Calculated properties

compound; symmetry; measured; theory; bulk modulus B0 [GPa]
CuHgAlSe3; C2221; -; r²SCAN+rVV10; 65
ordered Ti3Sn2W1.5Mo0.5O16; P1; -; r²SCAN+rVV10; 114
KMnP3O9; P-6c2; -; r²SCAN+U; 58
Co3Ni; P4/nmm; -; r2SCAN meta-GGA; 215
Ti3Ta18Nb3Hg5Cd; Cmm2; -; r2SCAN meta-GGA; 148
Ti3N4; Pm-3m; Ti3N4 (I-43d): bulk modulus 290 GPa (X-ray P-V equation of state in a diamond anvil cell); r2SCAN meta-GGA; 269
Zn2Sn3Ta2O13; P-1; -; r2SCAN meta-GGA; 180
KVO3; Pbcm; bulk modulus 84.7 GPa (single crystal, isothermal, linear P-V fit, single-crystal XRD); r²SCAN+U+rVV10; 37
PbHg30Be8TcSe40; P1; -; r²SCAN+rVV10; 51
GaAl3N4; P63mc; -; r2SCAN meta-GGA; 207
Ba6BiAl(BO3)6; P-3m1; -; r²SCAN+rVV10; 94
CuAlSn2As4; I-42m; -; r2SCAN meta-GGA; 66
Cs6Pb5InBr18; P21; -; r²SCAN+rVV10; 21
Ag2S5; C2; -; r²SCAN+rVV10; 42
Zr8Ru2N5; P4/nmm; -; r2SCAN meta-GGA; 219
LaNiGa; Pnma; -; r2SCAN meta-GGA; 75
CoSn3O7; P-1; -; r2SCAN meta-GGA; 178
K4MgBr6; R-3c; -; r²SCAN+rVV10; 19
Zr5Si2P2; Cmce; -; r2SCAN meta-GGA; 144
Ba2Sr2Ga2TiTeO12; R-3m; -; r2SCAN meta-GGA; 154
Y3ScS6; P21/m; -; r²SCAN+rVV10; 92
Cr3Sn4Sb3O20; Cmm2; -; r2SCAN meta-GGA; 216
AgIn3As2Se2; P-4m2; -; r²SCAN+rVV10; 56
CaIn2O4; Fd-3m; -; r2SCAN meta-GGA; 134